First-principles data

* RbLi2As (R-3m), on the lattice of RbLi2Sb: HSE06 calculated smallest direct gap 1.036 eV
* rhombohedral AgGdO$_{2}$ (R$\bar{3}$m): HSE06 calculated band gap 3.71 eV
* monoclinic ordered W$_{0.5}$Mo$_{0.5}$Ge$_{2}$ (C2/m): LDA (remark: doubtful: it includes the strain energy of another functional's geometry) energy of formation -0.13 eV/atom
* orthorhombic Hf$_{2}$SnSiO$_{8}$ (Immm): HSE06 mean electron mass 0.41 m_e
* cubic ReV$_{3}$ (Fm$\bar{3}$m): r2SCAN density 10.44 g/cm³, mean distance to the nearest neighbour 2.597 Å, lattice constant a 5.997 Å, mean distance from the Re site to its 8 nearest neighbours 2.597 Å
* chalcopyrite-type ZnGeP$_{2}$, +0.5% isotropic strain within the (110) plane: r2SCAN static permittivity 12.3; vs experimental value: unstrained ZnGeP2 (chalcopyrite, I-42d): static permittivity = 11.48
* tetragonal Si$_{5}$C$_{3}$Ge$_{2}$ (I$\bar{4}$m2), under biaxial strain of +1.6% in the (001) plane, other dimensions fixed: PET-OMAD-S (machine-learned potential) energy relative to the unstrained cell 5.916 meV/atom, mean in-plane stress, positive in tension 4.165 GPa
* hexagonal GaZnBa (P6$_{3}$/mmc): r2SCAN resistivity times mean free path, ρλ (along c) 43.77 10⁻¹⁶ Ω m²
* rhombohedral ZnCd$_{2}$BeS$_{4}$ (R3m), +2.4% uniaxial deformation along [11$\bar{2}$0], cell otherwise fixed: r2SCAN mean distance to the nearest neighbour 2.332 Å, shortest distance from Be to its first shell of neighbours 2.069 Å, longest distance from Be to its first shell of neighbours 2.370 Å
* trigonal IrLiS$_{2}$ (P$\bar{3}$m1): PBEsol volume 15.5 Å³/atom
* LuInSe2 (R3m), -0.5% biaxial strain in the (0001) plane: r2SCAN lowest optical phonon at the zone centre (negative if imaginary) 37.89 cm⁻¹
* trigonal H$_{2}$P$_{2}$ZrO$_{6}$ (P$\bar{3}$): optPBE-vdW volume 13.0 Å³/atom; vs experimental value: H2P2ZrO6 (P-3m1): volume = 12.89 Å³/atom (diffraction)
* B2 WMo (Pm-3m): r2SCAN electron-phonon coupling constant λ 0.341, electrons' mean free path at 300 K 14.08 nm
* Sc3PtRh2Ga3 (P-62m): r2SCAN energy of formation -0.99 eV/atom
* tetragonal MoGaO$_{4}$F (P4/nmm), pressure: 12 GPa: r2SCAN+D3(BJ)-ATM volume 11.9 Å³/atom
* Sr4CdHgAs4 (Cm), -1% biaxial strain in the (001) plane: HSE06 lowest optical phonon at the zone centre (negative if imaginary) 49.24 cm⁻¹
* tetragonal ordered Ta$_{0.5}$Nb$_{0.5}$Ni (P4/mmm): PBEsol volume 13.8 Å³/atom
* YZrAs2 (R-3m), on the lattice of YZrP2: TM calculated band gap 0.00 eV
* monoclinic SnHfSe$_{2}$Te$_{2}$ (C2/m), +2% isotropic strain within the (100) plane: rVV10 volume 30.5 Å³/atom
* monoclinic GaYN$_{2}$ (P2/m): PBEsol transverse speed of sound in a polycrystal 3.455 km/s, elastic Debye temperature 502.0 K
* YCuSSe (P3m1): r2SCAN density 5.014 g/cm³, mean distance to the nearest neighbour 2.427 Å, lattice constant a 4.033 Å, lattice constant c 6.195 Å, mean distance from the Y site to its 6 nearest neighbours 2.811 Å
* orthorhombic NbTi$_{2}$Sb (Ama2): optB88-vdW (remark: doubtful: it includes the strain energy of another functional's geometry) energy of formation -0.32 eV/atom
* KSrP (R-3m): PBEsol mean electron mass 0.22 m_e
* trigonal Al$_{3}$InP$_{2}$As$_{2}$ (P3m1): r2SCAN volume 23.0 Å³/atom
* NaAg3HfS4 (P-43m): PBEsol mean electronic relative permittivity 5.263, long-wavelength refractive index (mean over directions) 2.294, birefringence (extraordinary less ordinary index) 0.000
* hexagonal Al$_{3}$Ga$_{2}$CuMg$_{3}$ (P$\bar{6}$2m): PBEsol lowest optical phonon at the zone centre (negative if imaginary) 122.2 cm⁻¹, resistivity from phonons at 300 K (in the basal plane) 11.41 μΩ cm, resistivity from phonons at 300 K (along c) 7.671 μΩ cm, electron-phonon coupling constant λ 0.350, electrons' mean free path at 300 K 13.33 nm
* cubic Zn$_{2}$ScHf (Fm$\bar{3}$m): PET-OMAD-S (machine-learned potential) bulk modulus 96 GPa
* rhombohedral InAgCuTlCl$_{6}$ (R3): r2SCAN energy of formation -1.03 eV/atom
* tetragonal GaIn$_{4}$P$_{4}$As (I$\bar{4}$m2), pressure: 1 GPa: PBEsol volume 24.4 Å³/atom
* beta-SbO$_{2}$: HSE06+BSE refractive index at 589 nm with excitons 2.295; vs experimental value: SbO2 (phase not stated): refractive index = 2 (at 589 nm, 298 K)
* RuPdSi2 (P4/mmm): r2SCAN volume 13.2 Å³/atom
* trigonal Lu$_{2}$BaO$_{3}$ (P$\bar{3}$m1): r2SCAN bulk modulus 80 GPa